Simulation summary

rev-vdW-DF2 run on ordered W₀.₂₅Mo₀.₇₅Te₂ [Imm2], ε_[001] = +0.5%, uniaxial finished: longest Mo bond length in the first coordination shell = 2.738 Å, mean lateral strain ε_lat = -0.106 %
MACE-MPA-0 (machine-learned potential) run on Ge2 Hf1 Nb1 O8 [I-4m2] finished: volume = 11.7 A^3/atom
GGA-PBEsol run on silver chromium disulfide [C2/m], (001) in-plane biaxial strain of -1.2% finished: longest S bond length in the first coordination shell = 2.343 Å, strain perpendicular to the (001) plane = 1.376 %
rVV10 run on disodium tellurite [Pma2] finished: volume = 16.1 A^3/atom; vs experimental value: Na2TeO3 (P21/c): volume 14.67 Å³/atom (diffraction)
LAK run on TaPd [P4/nmm] finished: volume = 17.2 A^3/atom
revTPSS run on Hf1 N5 Nb2 Ta2 [I4mm], (001) in-plane biaxial strain of +1.6% finished: calculated energy gap = 0.00 eV
DFT-LDA run on F3 N3 Sc4 [C2] finished: direction-averaged hole mass mh (harmonic mean) = 2.296 m_0
PET-OMat-S (machine-learned potential) run on ordered PbS₀.₅Se₀.₅ [P4/mmm], (110) in-plane biaxial strain of -1.2% finished: energy relative to the unstrained structure = 3.551 meV per atom, direction-averaged in-plane stress σip (positive for tension) = -1.686 GPa
GGA-PBEsol run on F1 Mg1 N1 Zn1 [P-6m2], (0001) in-plane biaxial strain of -3% finished: strain perpendicular to the (0001) plane = 1.655 %
GGA-PBE run on O3 Sn2 Zn1, atomically thin sheet, +2% equibiaxial in-plane strain finished: EA = 2.87 eV
GGA-PBE run on Br1 Cl1 In1 Rb1 [P4mm] (remark: doubtful: it includes the strain energy of another functional's geometry) finished: E_f = -1.34 eV/atom
DFT-LDA run on Ca2SiO4 [P63mc] (remark: doubtful: it includes the strain energy of another functional's geometry) finished: E_f = -3.21 eV/atom; vs experimental value: Ca2SiO4 (beta, P21/c): formation enthalpy -2307.5 kJ/mol